Calculated properties

With DFT-PBE, we obtain for rhombohedral CuAgBrI (R3m) a hole effective mass (harmonic mean over directions) of 0.483 m_e. With DFT-PBEsol, we obtain for orthorhombic GeSiO4 (Pmn21) a longest center-to-vertex distance in the Ge coordination polyhedron of 1.933 Å. Calculations on trigonal MgZn3Se4 (P3m1) (ε_biax = +1.5% in the (0001) plane) with PBEsol+D3(BJ) yield a calculated band gap of 1.54 eV. Calculations on trigonal InGaPAs (P3m1) with DFT (LDA) yield a unit-cell parameter a of 4.028 Å, a lattice parameter c of 6.645 Å, a mass per unit volume of 5.165 g/cm^3 and a mean distance to the closest neighbouring atom of 2.409 Å. Calculations on tetragonal W7Nb (P-4m2) (+0.8% uniaxial strain parallel to [100]) with DFT-PBE (remark: doubtful) yield a DOS near EF (about ±0.2 eV) of 0.446 states/eV per atom. Calculations on Fe3Ni2In8 (I-42m) with DFT-PBE yield an average volume per atom of 19.1 Å³/atom. Calculations on hexagonal GaB5N3Sb3 (P-6m2) with rev-vdW-DF2 yield a formation energy of 1.16 eV atom⁻¹. Calculations on cubic LiPb2O6I (Fm-3m) (ε_biax = +3% in the (111) plane) with HSE06@PBE yield a calculated band gap of 3.85 eV. With WC, we obtain for tetragonal LiAgIn2Te4 (I-4) an effective mass of electrons of 0.10 m_e. With DFT-PBEsol, we obtain for Ti4NbN5 (I4/mmm) a mass per unit volume of 6.152 g/cm^3, a mean distance to the closest neighbouring atom of 2.088 Å, a unit-cell parameter a of 3.005 Å, a lattice parameter c of 21.19 Å and a mean Ti-site bond distance (CN = 6) of 2.118 Å. Calculations on rhombohedral HfTi2V2N5 (R3m) with MACE-MPA-0 (machine-learned potential) yield an average volume per atom of 9.7 Å³/atom. With MACE-MPA-0+D3(BJ) (machine-learned potential), we obtain for trigonal In4Se3S (P3m1) (ε_biax = -1% in the (0001) plane) an average volume per atom of 29.0 Å³/atom. Calculations on AsGa2Al5N8 (P-42m) (on the lattice of InGa2Al5N8) with SCAN yield a calculated band gap of 0.33 eV. Calculations on orthorhombic silicon diselenide with DFT (LDA) yield a hole effective mass (harmonic mean over directions) of 1.107 m_e. With HSE06@PBE, we obtain for β-germanium nitride (ε_biax = +0.75% in the (0001) plane) a calculated direct gap Eg,dir of 3.430 eV. With DFT-PBE, we obtain for NbWO4 (P21/c) an average volume per atom of 10.7 Å³/atom. With DFT-r2SCAN, we obtain for hexagonal Ga2CGe (P63/mmc) (remark: doubtful: it includes the strain energy of another functional's geometry) a formation energy of 0.53 eV atom⁻¹. Calculations on 2H-tungsten diselenide (ε_biax = +1.2% in the (0001) plane) with GFN1-xTB (tight binding) yield a calculated direct gap Eg,dir of 1.797 eV. Experiment gives unstrained WSe2 (2H, P63/mmc) a smallest direct gap of 1.73 eV. With HSEsol, we obtain for orthorhombic SrPbTi2O6 (Pmm2) a calculated direct gap Eg,dir of 4.213 eV. With PBE0@PBE, we obtain for trigonal CdZn3Te4 (P3m1) a calculated direct gap Eg,dir of 2.514 eV. Calculations on LaLuCO (R3m) (+3% uniaxial strain along [0001]) with DFT-PBE (remark: without LO-TO splitting) yield a highest Γ-point phonon frequency of 532 cm-1. With DFT-PBE, we obtain for rhombohedral VTiCN (R3m) (+2.4% uniaxial strain parallel to [0001]) a DOS near EF (about ±0.2 eV) of 0.428 states/eV per atom and an average electron speed at the Fermi level of 4.086 10⁵ m/s. With PET-OMat-S (machine-learned potential), we obtain for trigonal MgCuTe2 (P3m1) an average volume per atom of 29.7 Å³/atom. Calculations on trigonal ZrTiSe2S2 (P3m1) (+1% biaxial (0001) strain at constant perpendicular cell length) with PBE+D3(BJ) yield a mean distance to the closest neighbouring atom of 2.559 Å, a shortest Zr–neighbor distance in the first coordination shell of 2.547 Å and a longest center-to-vertex distance in the Zr coordination polyhedron of 2.662 Å. Calculations on tetragonal Mg3Na2P2S (P4/mmm) with DFT-PBEsol yield a softest optical mode frequency at q = 0 (negative if unstable) of 90.70 cm-1. With DFT-r2SCAN, we obtain for rhombohedral RbBe2BO3F2 (R32) (under 5 GPa) a unit-cell parameter a of 4.435 Å, a lattice parameter c of 17.28 Å, a mass per unit volume of 3.389 g/cm^3, a mean distance to the closest neighbouring atom of 1.575 Å and a mean Rb-site bond distance (CN = 6) of 2.690 Å. Experiment gives RbBe2BO3F2 (R32) at ambient pressure a = 4.439, c = 19.82 Å (293 K, diffraction). With DFT-r2SCAN, we obtain for Ru3Pt (Pmm2) a unit-cell parameter a of 2.734 Å, a cell parameter along the b axis of 4.328 Å, a lattice parameter c of 4.726 Å, a mass per unit volume of 14.80 g/cm^3 and a mean distance to the closest neighbouring atom of 2.666 Å. With PET-OMat-S (machine-learned potential), we obtain for trigonal Ti2O3 (titanium(III) oxide) (P-31c) a relative energy E_rel (reference: Pnma structure) of 32.16 meV/atom. With PBE+D3(BJ), we obtain for trigonal SnNCl (P3m1) an average volume per atom of 18.5 Å³/atom. With DFT-PBEsol, we obtain for tetragonal K4PtNiH4 (P4/mmm) (-2% uniaxial strain parallel to [110]) a unit-cell parameter a of 3.991 Å, a lattice parameter c of 12.02 Å, a mass per unit volume of 3.594 g/cm^3, a mean distance to the closest neighbouring atom of 2.072 Å, a shortest Ni–neighbor distance in the first coordination shell of 1.565 Å and a longest center-to-vertex distance in the Ni coordination polyhedron of 1.565 Å. Calculations on orthorhombic Ti3HfCN3 (Amm2) (ε_biax = +2.25% in the (100) plane) with PET-OMat-S (machine-learned potential) yield a strain energy per atom of 16.02 meV/atom and a direction-averaged in-plane stress σip (positive for tension) of 10.84 GPa. With DFT-PBEsol, we obtain for rhombohedral Sb5Al2P2As5 (R3m) an average volume per atom of 29.0 Å³/atom.